DFT-PBE gives the (11-20) surface of Pt-Au compound PtAu in P-6m2, #187 (5.6 Å thick film) a near-Fermi-level density of states (DOS, window half-width ≈ 0.2 eV) of 0.856 states/eV per atom.

DFT-PBE gives the sodium lithium oxide NaLiO in F-43m, #216 (remark: doubtful: it includes the strain energy of another functional's geometry) a mixing enthalpy with respect to Fm-3m Na2O and Fm-3m Li2O of 140.5 meV/atom.

DFT (r2SCAN) predicts that neutral F_i in F6GeK2 in P-3, #147 (supercell of 27 atoms) has a max. displacement of host atoms of 0.558 Å.

r²SCAN+rVV10 gives GeSiSn2 in Cm, #8 a near-Fermi-level density of states (DOS, window half-width ≈ 0.2 eV) of 0.342 states/eV per atom and an average Fermi velocity of 9.833 10⁵ m/s.

PET-OMat-S (machine-learned potential) gives the zinc aluminum chromium sulfide Zn2Al3CrS8 in R-3m, #166 a vt (polycrystal) of 3.511 km/s and a Debye temperature from elastic constants of 443.2 K.

DFT-PBE gives the (001) surface of rock salt CTi in Fm-3m, #225 (8.6 Å thick film) a vacuum work function of 4.43 eV. Experiment gives it a work function of 3.8 eV ((001) face, experiment quoted from Oshima et al.).

r²SCAN+D3(BJ) gives a nanosheet of tantalum tungsten molybdenum sulfide TaWMoS6 in Cm, #8 (1L) a cleavage energy of 0.48 J m-2.

PET-OMat-S (machine-learned potential) predicts that the molybdenum aluminum germanide MoAlGe in P3_212, #153 has a volume per atom of 15.2 A^3/atom.

DFT-PBE gives the (110) surface of full-Heusler AlFe2Nb (6.3 Å thick film) (remark: doubtful) a vacuum work function of 4.53 eV.

DFT (r2SCAN) gives Sr_Ba in Ba2H3NO6 in P-62m, #189 (1 out of 4) a computed widest DOS gap near the Fermi level EF of 2.957 eV and a computed E_gap (HOMO-LUMO) of 2.957 eV.

TPSS predicts that C2NTaZr2 in I4/mmm, #139 has a near-Fermi-level density of states (DOS, window half-width ≈ 0.4 eV) of 0.288 states/eV per atom.

MACE-MPA-0 (machine-learned potential) predicts that the tungsten molybdenum nitride WMo7N8 in Pmm2, #25 has a polycrystalline shear modulus in the Voigt-Reuss-Hill approximation of 209.8 GPa, a Young's modulus E in the Hill approximation of 538.5 GPa and a Poisson's ratio νH in the Hill approximation of 0.283.

HSE06@PBE gives a sheet of InTeI in P21/c (1 layer) a computed min. direct gap of 2.236 eV.

PBE+D3(BJ) gives As_Se (site 1 of 4) in MoS2Se2W in Pm, #6 (1 out of 8) a ΔE_sub of 1.40 eV.

EAM (force field) gives the Ta-Ni compound TaNi2 in I4/mmm, #139 (remark: doubtful: it relaxed to a cell whose proportions differ from the given one's by over 8%) a volume per atom of 12.7 A^3/atom. Experimentally, TaNi2 (I4/mmm) has a volume of 13.11 Å³/atom (diffraction).

PBE+D4 predicts that Bi2Sb2Se3Te3 in Pm, #6 (remark: doubtful) has a polycrystalline shear modulus in the Voigt-Reuss-Hill approximation of 24.39 GPa, a Young's modulus E in the Hill approximation of 60.65 GPa and a Poisson's ratio νH in the Hill approximation of 0.243.

DFT-PBEsol gives ScBiGa2O6 in R3 a formation enthalpy of -2.15 eV atom⁻¹.

PET-OMat-S (machine-learned potential) predicts that the (10-10) surface of delta-Al3Ni2 (3.5 Å thick film) has a surface energy γ of 2.10 J m-2.

DFT-PBE gives Cd substituting for Na in antifluorite Na2Se in Fm-3m (1 in 32) (remark: doubtful: the moment doesn't fit the electron count, so bands are partly filled on this k-mesh) a net spin magnetisation per cell of 0.750 μ_B and a maximum local spin moment of 0.139 μ_B.

DFT (LDA) gives the (11-20) surface of indium aluminum phosphide InAl2P3 in P3m1, #156 (6.0 Å thick film) a computed min. direct gap of 0.594 eV.

DFT (r2SCAN) predicts that a (110) surface slab of potassium chloride KCl (thickness ≈ 9 Å) has an IP of 6.15 eV.

DFT-PBE predicts that the Sr-La-In compound SrLa2In in Fm-3m, #225 has a near-Fermi-level density of states (DOS, window half-width ≈ 0.4 eV) of 1.121 states/eV per atom, an elastic stiffness coefficient c11 of 28.71 GPa, an elastic stiffness coefficient c12 of 32.54 GPa and an elastic stiffness coefficient c44 of 26.25 GPa.

DFT (LDA) predicts that a nanosheet of orthorhombic GeS (1L) has a hole effective mass mh* harmonically averaged over directions of 0.385 m_e.

hybrid DFT (HSE06) gives a nanosheet of Bi2S3Sb2Te3 in Cm, #8 (1L) (remark: doubtful) an IP of 5.80 eV.